DFT results

Task: estimate the HSE06 result for CuV5 (space group Cmmm).
Answer: DOS within ~0.2 eV of E_F 0.799 states/eV per atom

Q: What does HSE06 give for Ni2Te (space group Cmcm) (+1.5% (010) biaxial strain)?
A: The calculated electronic band gap is 0.00 eV.

Task: estimate the PBEsol result for EuGe2-type barium disilicide (under an applied pressure of 0.5 GPa).
Answer: cell volume per atom 24.2 Å3/atom
Measurements on BaSi2 (P-3m1) at ambient pressure find a volume of 25.20 Å³/atom (diffraction).

Task: estimate the r2SCAN+rVV10 result for HfSe2Te2Ti (space group P3m1) (+2% (0001) biaxial strain).
Answer: cell volume per atom 27.3 Å3/atom

Task: estimate the HSE06 result for GePb5Sn2 (space group P3m1).
Answer: cell volume per atom 37.5 Å3/atom

Task: estimate the PBEsol result for Cu2Mg3Sr6Zn (space group Cmmm).
Answer: cell volume per atom 30.3 Å3/atom

Q: What does MACE-MPA-0 (machine-learned potential) give for MoZn4 (space group Im-3m) (remark: without LO-TO splitting)?
A: The top zone-centre optical mode is 255 cm^-1.

Task: estimate the HSE06 result for Ba3Li2Zn (space group P4/mmm).
Answer: cell volume per atom 40.9 Å3/atom